DFT results

ordered SnSe0.25Te0.75 [P4/mmm, No. 123], -3% (001) biaxial strain by PET-OMat-S (machine-learned potential) (remark: without LO-TO splitting) -> maximum zone-center phonon frequency (no LO-TO splitting) 108 1/cm
Ca2FeNbO6 [Pmm2] by PBE -> D_calc 4.318 g/cm³, nearest-neighbor distance averaged over all atoms 2.023 angstrom, unit cell dimension a 3.877 angstrom, lattice constant b 8.000 angstrom, lattice constant c 4.029 angstrom, average distance from the Ca site to its 12 nearest neighbors 2.803 angstrom
NbN [Fm-3m] by PBE -> D_calc 8.229 g/cm³, nearest-neighbor distance averaged over all atoms 2.210 angstrom, unit cell dimension a 4.419 angstrom, average distance from the Nb site to its 6 nearest neighbors 2.210 angstrom [lab value: density = 8.4 g/cm³ (fcc, 298 K), a = 4.42 Å (rock salt)]
Sn2SeTe [R-3m], +6.75% shear strain between [1-100] and [0001] by PBEsol -> calculated bandgap 0.00 eV
cubic BaZrO3 [Pm-3m], on the lattice of SrZrO3 by TASK -> calculated bandgap 4.53 eV [lab value: unstrained BaZrO3 (Pm-3m): band gap = 4.93 eV (powder, diffuse reflectance)]
C3 Ge2 Si5 [P3m1, No. 156] by SevenNet-l3i5 (machine-learned potential) -> elastic constant C44 7.16 GPa, Poisson's ratio (Voigt–Reuss–Hill average) 0.384
As4 Sc1 Sn3 [Pm-3m, No. 221] by MACE-MPA-0 (machine-learned potential) -> formation energy per atom -0.34 eV atom⁻¹
ordered Ta0.5Nb0.5Al3 [C2/m, No. 12], +2.4% [001] uniaxial strain by PBEsol -> mean atomic volume 15.9 A^3/atom
ScBa2TaO6 [Amm2], on the lattice of ScPb2TaO6 by PBE -> conduction-band effective mass 0.70 m₀
Al8 Cu2 Pt1 Ru1 [C222, No. 21], -0.75% (001) biaxial strain by r²SCAN -> electronic DOS in a window of about ±0.4 eV centered on the Fermi energy 0.391 states/eV per atom, strain-induced change in total energy 1.078 meV/atom, avg. in-plane stress (+ = tension) -1.583 GPa
Mg1 Sn3 [Cmmm, No. 65] by PBEsol -> D_calc 6.311 g/cm³, nearest-neighbor distance averaged over all atoms 3.230 angstrom, unit cell dimension a 6.620 angstrom, lattice constant b 8.545 angstrom, lattice constant c 3.539 angstrom, average distance from the Sn site to its 12 nearest neighbors 3.295 angstrom
Ti4CN3 [Pmmm] by PBEsol -> formation energy per atom -1.72 eV atom⁻¹